Calculated properties

Calculations on C₁₄H₈S₂ (P2₁/c) (with the lattice vectors of C₁₄H₈Se₂) with r2SCAN+D3(BJ) yield a bulk elastic modulus of 7 GPa.
With DFT (LDA), we obtain for CaIrAl₄Si₂ (calcium iridium aluminum silicide) (P4/mmm) ([100]–[001] shear strain: +1.2%) an electronic DOS in a window of about ±0.2 eV centered on the Fermi energy of 0.205 states/eV per atom.
With HSE06+D3, we obtain for C8H12Cl4N4O2V2 (P-1) (at 2 GPa) a magnetic moment of 0.06 μ_B/atom.
With rev-vdW-DF2, we obtain for MoSTe (R3̄m) an atomic volume of 20.8 Å³/atom.
With DFT (LDA), we obtain for Nb₃B₄ (niobium boride) (Immm) (under biaxial strain of +1% in the (100) plane) an atomic volume of 10.3 Å³/atom. As measured, unstrained Nb3B4 (Immm) has a volume of 10.97 Å³/atom (diffraction).
With r2SCAN+D3(BJ), we obtain for C₄H₁₀O (P1) a calculated Eg of 6.47 eV.
With DFT-HSE06, we obtain for HfW4Si3C8 (P3m1) (+1.5% biaxial strain in the (0001) plane) a calculated Eg of 0.00 eV.
With DFT-PBEsol, we obtain for Cs₃RbF₄ (cesium rubidium fluoride) (Im3̄m) a calculated minimum vertical band gap of 6.051 eV.
Calculations on Ca₂Sr₂SiGe (P4̄m2) with PET-MAD-S 1.6 (machine-learned potential) (remark: without LO-TO splitting) yield a highest Γ-point phonon frequency of 215 cm-1.
With SevenNet-0+D3(BJ) (machine-learned potential), we obtain for Cd₃Zn₅S₆Te₂ (P3m1) (under biaxial strain of +0.8% in the (0001) plane) an atomic volume of 23.8 Å³/atom.
With PET-OMat-S (machine-learned potential), we obtain for Mo3CoPt2Ni2 (Pmmm) an atomic volume of 13.7 Å³/atom.
Calculations on KCO₂H (Cmcm) (under biaxial strain of -2% in the (100) plane) with r2SCANh yield a 589 nm reflectivity of 4.380 %, an optical constant n at 589 nm of 1.529, an absorption index k at 589 nm of 0.000, an optical constant n at 193 nm of 1.785 and an absorption index k at 193 nm of 0.009.